Q: What does PET-OMAD-S (machine-learned potential) give for WMoGe2 (space group P-6m2)?
A: The volume is 16 Å³ per atom.

Q: What does PET-OMat-S (machine-learned potential) give for Rb2AsSnH (space group P21/m)?
A: The volume is 33 Å³ per atom.

Q: What does DFT (r2SCAN) give for Pb6Te3SeS2 (space group Pmmm)?
A: The volume is 31 Å³ per atom.

Q: What does DFT (PBEsol) give for Ir2Y3Mg (space group P4/mmm)?
A: The volume is 22 Å³ per atom.

Q: What does DFT (PBEsol) give for La2PoTe (space group P4/mmm)?
A: The volume is 34 Å³ per atom.

Task: estimate the DFT-LDA result for Ru2Ir (space group P-3m1).
Answer: volume 13 Å³ per atom

Q: What does SevenNet-0 (machine-learned potential) give for ordered Mg0.2Hg0.4Zn0.4Te (space group Imm2)?
A: The volume is 33 Å³ per atom.

Q: What does DFT (PBEsol) give for Co2BaSi2 (space group I4/mmm)?
A: The volume is 18 Å³ per atom.

Task: estimate the DFT (r2SCAN) result for BaPdAlSi2 (space group I-4m2).
Answer: volume 20 Å³ per atom

Task: estimate the DFT (r2SCAN) result for bismuth orthoniobate (space group I41/a).
Answer: volume 13 Å³ per atom
In experiments on BiNbO4 (P-1), the volume is 13.55 Å³/atom (diffraction).

Q: What does MACE-MPA-0 (machine-learned potential) give for CuAgCa4N2 (space group Amm2)?
A: The volume is 20 Å³ per atom.

Q: What does DFT (PBEsol) give for Pt2BaSb2 (space group C2/m)?
A: The volume is 24 Å³ per atom.

Task: estimate the DFT (PBEsol) result for MnNb2Si2 (space group P4/mbm) (remark: not the ground state).
Answer: volume 14 Å³ per atom

Task: estimate the hybrid DFT (HSE06) result for AgCu3RbFr3 (space group Fmmm).
Answer: volume 45 Å³ per atom

Task: estimate the DFT (PBEsol) result for MoZrN2 (space group P31m).
Answer: volume 11 Å³ per atom

Task: estimate the SevenNet-l3i5 (machine-learned potential) result for CuAg3 (space group P4/mmm).
Answer: volume 17 Å³ per atom

Q: What does DFT (PBEsol) give for Hf3In4 (space group P4/mbm)?
A: The volume is 23 Å³ per atom.

Task: estimate the DFT (r2SCAN) result for GaLuC (space group P21/m).
Answer: volume 15 Å³ per atom

Task: estimate the DFT (PBEsol) result for In3Zr2Sc (space group Cmmm).
Answer: volume 21 Å³ per atom

Task: estimate the r²SCAN+D3(BJ) result for P2Te3 (space group C2/m).
Answer: volume 26 Å³ per atom

Q: What does DFT (PBEsol) give for Au4Cd4Ba3 (space group Immm)?
A: The volume is 26 Å³ per atom.

Task: estimate the DFT (r2SCAN) result for Li3Cu2Au4 (space group C2/m).
Answer: volume 15 Å³ per atom

Q: What does DFT (r2SCAN) give for Au3Sc4Ge (space group R-3m)?
A: The volume is 19 Å³ per atom.

Task: estimate the HSE06+D3 result for vanadia (space group C2/m).
Answer: volume 13 Å³ per atom
When it is measured, the volume is 12.42 Å³/atom (diffraction).